{"formula": "intermetallic YCoIr4", "sg": "Cmmm", "xc": "DFT-r2SCAN", "density of states within about 0.2 eV of the Fermi level [states/eV per atom]": 1.248}
{"formula": "intermetallic AuCu2Ag", "sg": "I-4m2", "xc": "DFT-HSE06", "density of states within about 0.2 eV of the Fermi level [states/eV per atom]": 0.221, "mean Fermi velocity [10⁵ m/s]": 14.22}
{"formula": "C13H6Cl2N3O2", "sg": "P21/c", "case": "biaxially strained by -1.5% in the (001) plane", "xc": "r2SCAN+rVV10", "volume [Å³ per atom]": 11.5, "experiment": "unstrained C13H6Cl2N3O2 (P21/c): volume 12.42 Å³/atom (293 K, diffraction)"}
{"formula": "C8H6BrN3O2", "sg": "P-1", "case": "(001) biaxial strain, ε∥ = +2.4%, ε⊥ = 0", "xc": "DD-r2SCANH", "calculated band gap [eV]": 5.52}